- CaTi₄O₈ in R3̄m, neutral V_O (site 2 of 2), simulation box of 26 atoms: hybrid DFT (HSE06) density of states within about 0.4 eV of the Fermi level 0.243 states/eV per atom
- L12 Ni₃Al: optB88-vdW density of states within about 0.4 eV of the Fermi level 0.928 states/eV per atom, spin polarisation near the Fermi level -23.50 %, largest spin moment on one atom 0.243 μB [experimental value: ordered moment = 0.075 μB (cubic Cu3Au type (L1_2), for Ni, magnetisation)]
- Y₂Al₃S₆ in C2: DFT (r2SCAN) density of states within about 0.4 eV of the Fermi level 0.323 states/eV per atom
- PdMoP2 in P63/mmc: mBEEF density of states within about 0.4 eV of the Fermi level 0.304 states/eV per atom